{"compound": "KAgCdS2", "space_group": "P2/c", "method": "LDA (VWN)", "calculated min. direct gap [eV]": 2.151, "lab value": "KAgCdS2 (alloy, P-3m1): band gap 1.92 eV (diffuse reflectance)"}
{"compound": "SrCa2Sb2", "space_group": "P-3m1", "method": "GLLB-SC", "directional harmonic mean hole mass ⟨1/mh*⟩⁻¹ [m0]": 0.497}